Computed values

| formula | symmetry | case | functional | result | measured |
|---|---|---|---|---|---|
| Ca$_{5}$B$_{3}$O$_{9}$F | Cm | +2.25% shear strain between [100] and [010] | HSE06 | strong-absorption onset (α = 10 μm⁻¹) 7.893 eV; reflectance at 589 nm 5.892 %; real refractive index (589 nm) 1.641; 589 nm extinction coefficient 0.000; real refractive index (193 nm) 1.853; 193 nm extinction coefficient 0.001 | - |
| LiCuBi$_{2}$O$_{2}$S$_{2}$ | P$\bar{4}$m2 | - | revTPSS | strong-absorption onset (α = 10 μm⁻¹) 2.172 eV; reflectance at 589 nm 34.80 %; real refractive index (589 nm) 3.839; 589 nm extinction coefficient 0.370; real refractive index (193 nm) 1.889; 193 nm extinction coefficient 2.310 | - |
| AsP$_{3}$ | R3m | -2.25% biaxial strain in the (0001) plane | MS-PBEl | strong-absorption onset (α = 10 μm⁻¹) 2.534 eV; reflectance at 589 nm 32.11 %; real refractive index (589 nm) 3.590; 589 nm extinction coefficient 0.289; real refractive index (193 nm) 1.932; 193 nm extinction coefficient 2.204 | - |
| YSc$_{3}$InN$_{5}$ | Imm2 | - | HSE06 | strong-absorption onset (α = 10 μm⁻¹) 2.785 eV; reflectance at 589 nm 25.96 %; real refractive index (589 nm) 3.078; 589 nm extinction coefficient 0.015; real refractive index (193 nm) 2.600; 193 nm extinction coefficient 1.520 | - |
| kesterite copper zinc germanium sulfide | I$\bar{4}$ | -1% uniaxial strain along [110] | PBEsol | strong-absorption onset (α = 10 μm⁻¹) 1.487 eV; reflectance at 589 nm 26.94 %; real refractive index (589 nm) 2.812; 589 nm extinction coefficient 0.929; real refractive index (193 nm) 2.472; 193 nm extinction coefficient 2.151 | unstrained Cu2ZnGeS4 (I-4): refractive index 2.65 (at 886 nm, variable-angle spectroscopic ellipsometry) |
| molybdenum diselenide | P$\bar{6}$m2 | at 0.5 GPa | HSE06+D3 | strong-absorption onset (α = 10 μm⁻¹) 2.127 eV; reflectance at 589 nm 37.75 %; real refractive index (589 nm) 4.147; 589 nm extinction coefficient 0.394; real refractive index (193 nm) 2.192; 193 nm extinction coefficient 2.315 | MoSe2 (2H, P63/mmc) at ambient pressure: refractive index 4.83 (at 750 nm, Kramers-Kronig reflectivity) |
| cubic magnesium germanide | - | - | r2SCAN | strong-absorption onset (α = 10 μm⁻¹) 2.244 eV; reflectance at 589 nm 44.43 %; real refractive index (589 nm) 4.992; 589 nm extinction coefficient 0.169; real refractive index (193 nm) 0.588; 193 nm extinction coefficient 2.230 | refractive index 3.9 (at 550 nm, approximate value) |
| MgCdZnSe3 | P63mc | - | SCAN0 | strong-absorption onset (α = 10 μm⁻¹) 4.242 eV; reflectance at 589 nm 15.26 %; real refractive index (589 nm) 2.282; 589 nm extinction coefficient 0.000; real refractive index (193 nm) 2.801; 193 nm extinction coefficient 1.353 | - |
| CdMg$_{3}$S$_{4}$ | Pmm2 | - | r2SCAN | strong-absorption onset (α = 10 μm⁻¹) 4.168 eV; reflectance at 589 nm 13.74 %; real refractive index (589 nm) 2.178; 589 nm extinction coefficient 0.000; real refractive index (193 nm) 2.553; 193 nm extinction coefficient 1.432 | - |
| LaAlHfO$_{5}$ | C2/c | - | PBEsol | strong-absorption onset (α = 10 μm⁻¹) 4.892 eV; reflectance at 589 nm 13.13 %; real refractive index (589 nm) 2.137; 589 nm extinction coefficient 0.000; real refractive index (193 nm) 2.501; 193 nm extinction coefficient 0.851 | - |
| PbBi2HfO6 | R3 | - | HSE06 | strong-absorption onset (α = 10 μm⁻¹) 3.833 eV; reflectance at 589 nm 16.04 %; real refractive index (589 nm) 2.336; 589 nm extinction coefficient 0.000; real refractive index (193 nm) 2.754; 193 nm extinction coefficient 1.411 | - |
| silver gallium selenide | P4$_{2}$/m | - | HSE06 | strong-absorption onset (α = 10 μm⁻¹) 4.055 eV; reflectance at 589 nm 12.95 %; real refractive index (589 nm) 2.124; 589 nm extinction coefficient 0.000; real refractive index (193 nm) 2.210; 193 nm extinction coefficient 1.616 | AgGaSe2 (chalcopyrite, I-42d): refractive index 2.57 |
| Zn8SeTe7 | Pmm2 | +1.2% shear strain between [100] and [001] | PBEsol | strong-absorption onset (α = 10 μm⁻¹) 2.406 eV; reflectance at 589 nm 31.41 %; real refractive index (589 nm) 3.531; real refractive index (193 nm) 1.447 | - |
| CaGeC$_{2}$O$_{6}$ | R$\bar{3}$ | - | r2SCAN | strong-absorption onset (α = 10 μm⁻¹) 4.041 eV; reflectance at 589 nm 10.61 %; real refractive index (589 nm) 1.966; 589 nm extinction coefficient 0.000; real refractive index (193 nm) 1.951; 193 nm extinction coefficient 0.701 | - |
| zinc metasilicate | Pnma | - | r2SCAN | strong-absorption onset (α = 10 μm⁻¹) 6.280 eV; reflectance at 589 nm 9.706 %; real refractive index (589 nm) 1.905; 589 nm extinction coefficient 0.000; real refractive index (193 nm) 2.224 | ZnSiO3 (amorphous): refractive index 1.65 (at 589 nm) |
| SrAg$_{2}$SnS$_{3}$Se | P2$_{1}$ | - | mBJ | strong-absorption onset (α = 10 μm⁻¹) 2.977 eV; reflectance at 589 nm 22.07 %; real refractive index (589 nm) 2.768; 589 nm extinction coefficient 0.100; real refractive index (193 nm) 2.247; 193 nm extinction coefficient 1.672 | - |
| In$_{3}$AuO$_{6}$ | P$\bar{1}$ | at 2 GPa | r2SCAN | strong-absorption onset (α = 10 μm⁻¹) 2.808 eV; reflectance at 589 nm 19.93 %; real refractive index (589 nm) 2.613; 589 nm extinction coefficient 0.011; real refractive index (193 nm) 1.968; 193 nm extinction coefficient 0.781 | - |
| NaCd$_{2}$InS$_{4}$ | Amm2 | - | PBEsol | strong-absorption onset (α = 10 μm⁻¹) 2.483 eV; reflectance at 589 nm 20.85 %; real refractive index (589 nm) 2.647; 589 nm extinction coefficient 0.279; real refractive index (193 nm) 2.223; 193 nm extinction coefficient 1.585 | - |
| ZnSb$_{2}$SeSCl$_{2}$ | Cm | on the lattice of HgSb2SeSCl2 | r2SCANh | strong-absorption onset (α = 10 μm⁻¹) 1.606 eV; reflectance at 589 nm 34.47 %; real refractive index (589 nm) 2.975; 589 nm extinction coefficient 1.535; real refractive index (193 nm) 1.283; 193 nm extinction coefficient 2.272 | - |
| KBiZr2O6 | R3 | - | HSE06 | strong-absorption onset (α = 10 μm⁻¹) 5.244 eV; reflectance at 589 nm 12.28 %; real refractive index (589 nm) 2.079; 589 nm extinction coefficient 0.000; real refractive index (193 nm) 2.788; 193 nm extinction coefficient 1.013 | - |
| BaGeAs$_{2}$O$_{8}$ | C2/m | +1.6% biaxial strain in the (001) plane, other dimensions held | PBEsol | strong-absorption onset (α = 10 μm⁻¹) 4.201 eV; reflectance at 589 nm 10.81 %; real refractive index (589 nm) 1.979; 589 nm extinction coefficient 0.000; real refractive index (193 nm) 1.991; 193 nm extinction coefficient 0.591 | - |
| cadmium pyroarsenate | P$\bar{1}$ | on the lattice of Mg2As2O7 | PBE0-1/3 | strong-absorption onset (α = 10 μm⁻¹) 6.615 eV; reflectance at 589 nm 7.649 %; real refractive index (589 nm) 1.765; 589 nm extinction coefficient 0.000; real refractive index (193 nm) 2.032; 193 nm extinction coefficient 0.131 | - |
| Ir$_{4}$Sb$_{4}$TeS$_{3}$ | R3 | on the lattice of Ir4Bi4TeS3 | MS-B86bl | strong-absorption onset (α = 10 μm⁻¹) 1.652 eV; reflectance at 589 nm 51.08 %; real refractive index (589 nm) 5.417; 589 nm extinction coefficient 1.766; real refractive index (193 nm) 1.581; 193 nm extinction coefficient 2.467 | - |
| PtTl$_{2}$F$_{6}$ | P$\bar{3}$m1 | +1.5% uniaxial strain along [1-100] | r2SCANh | strong-absorption onset (α = 10 μm⁻¹) 3.753 eV; reflectance at 589 nm 10.14 %; real refractive index (589 nm) 1.935; 589 nm extinction coefficient 0.000; real refractive index (193 nm) 2.515; 193 nm extinction coefficient 0.286 | - |
| LaScOSe$_{2}$ | P4/nmm | - | r2SCAN | strong-absorption onset (α = 10 μm⁻¹) 2.426 eV; reflectance at 589 nm 28.02 %; real refractive index (589 nm) 3.239; real refractive index (193 nm) 2.082; 193 nm extinction coefficient 1.533 | - |
| H2Ca2O3 | P-3m1 | +1.6% uniaxial strain along [11-20], other dimensions held | ωB97X | strong-absorption onset (α = 10 μm⁻¹) 10.94 eV; reflectance at 589 nm 4.012 %; real refractive index (589 nm) 1.501; 589 nm extinction coefficient 0.000; real refractive index (193 nm) 1.566; 193 nm extinction coefficient 0.000 | - |
| Sr2MgMoO6 | P-1 | - | PBEsol | strong-absorption onset (α = 10 μm⁻¹) 2.813 eV; reflectance at 589 nm 19.39 %; real refractive index (589 nm) 2.574; 589 nm extinction coefficient 0.000; real refractive index (193 nm) 2.121; 193 nm extinction coefficient 0.084 | - |
| Ti$_{3}$Si$_{4}$C$_{7}$ | R3m | at 1.5 GPa | HSE06 | strong-absorption onset (α = 10 μm⁻¹) 2.000 eV; reflectance at 589 nm 36.46 %; real refractive index (589 nm) 3.895; 589 nm extinction coefficient 0.747; real refractive index (193 nm) 2.199; 193 nm extinction coefficient 1.584 | - |
| α-PbO2-type tin dioxide | - | -1.5% biaxial strain in the (100) plane | DSH | strong-absorption onset (α = 10 μm⁻¹) 5.722 eV; reflectance at 589 nm 9.121 %; real refractive index (589 nm) 1.865; 589 nm extinction coefficient 0.000; real refractive index (193 nm) 2.116; 193 nm extinction coefficient 0.260 | unstrained SnO2 (P42/mnm): refractive index 1.997 (at 589 nm) |
| Cr1 O8 Si1 Y2 | I4̄, #82 | - | revPBE0 | strong-absorption onset (α = 10 μm⁻¹) 2.910 eV; reflectance at 589 nm 15.48 %; real refractive index (589 nm) 2.297; 589 nm extinction coefficient 0.000; real refractive index (193 nm) 1.786; 193 nm extinction coefficient 0.540 | - |
| Ba$_{2}$CaB$_{6}$O$_{12}$ | R$\bar{3}$ | - | HSE06 | strong-absorption onset (α = 10 μm⁻¹) 8.413 eV; reflectance at 589 nm 5.456 %; real refractive index (589 nm) 1.609; 589 nm extinction coefficient 0.000; real refractive index (193 nm) 1.772; 193 nm extinction coefficient 0.000 | - |
| LaHfSbO6 | P312 | -0.5% biaxial strain in the (11-20) plane | MS1 | strong-absorption onset (α = 10 μm⁻¹) 4.768 eV; reflectance at 589 nm 11.39 %; real refractive index (589 nm) 2.019; 589 nm extinction coefficient 0.000; real refractive index (193 nm) 2.433; 193 nm extinction coefficient 0.442 | - |